Calculated properties

D022 niobium trialuminide, sheared by +0.75% between the [100] and [001] axes | HSE | calculated band gap: 0.0 eV [observed: unstrained NbAl3 (phase not stated): band gap 0 eV (metallic, no gap)]
Ge2SnS2Te (space group P3m1) | HSE | calculated band gap: 0.6 eV
RhCu (space group I4_1/amd) | optPBE-vdW | calculated band gap: 0.0 eV
2H-ScCuO2 (space group P6_3/mmc), +1.5% strain along [0001], no Poisson relaxation | HSE | calculated band gap: 3.7 eV [observed: unstrained ScCuO2 (phase not stated): band gap 3.5 eV]
CdHgZn2S4 (space group I-42m), +2% uniaxial strain along [001], other dimensions held | r²SCAN | calculated band gap: 1.3 eV
LuCrRh6 (space group P4/mmm) | DFT-LDA | calculated band gap: 0.0 eV
ordered In0.2Al0.8P0.8Sb0.2 (space group R3m) | M06-HF | calculated band gap: 4.9 eV
HP1-SiS2 (space group P21/c) | GW (G0W0 from r2SCAN) | calculated band gap: 5.0 eV
rocksalt strontium monoxide (space group Fm-3m) | optB86b-vdW | calculated band gap: 3.3 eV [observed: band gap 5.8 eV]
ordered SnVS0.5Se3.5 (space group P3m1), constrained to the Ti2V2SSe7 lattice | HSE06+D3(BJ) | calculated band gap: 0.0 eV
NaGaSi (space group P4/nmm) | r²SCAN | calculated band gap: 0.0 eV
rocksalt nickelous oxide, +1.6% (001) biaxial strain | HSEsol (remark: not the ground state) | calculated band gap: 2.7 eV [observed: unstrained NiO (rocksalt (cubic), Fm-3m): band gap 4.3 eV]
CaPbSn2O6 (space group Pmm2) | DFT-LDA | calculated band gap: 1.3 eV
C11H12FIN4O3 (space group P1) | TASK | calculated band gap: 3.7 eV
CuMnO2 (space group P-1), -1% (001) biaxial strain | SCAN | calculated band gap: 1.0 eV
YCu7O12 (space group Im-3) | HSE | calculated band gap: 0.0 eV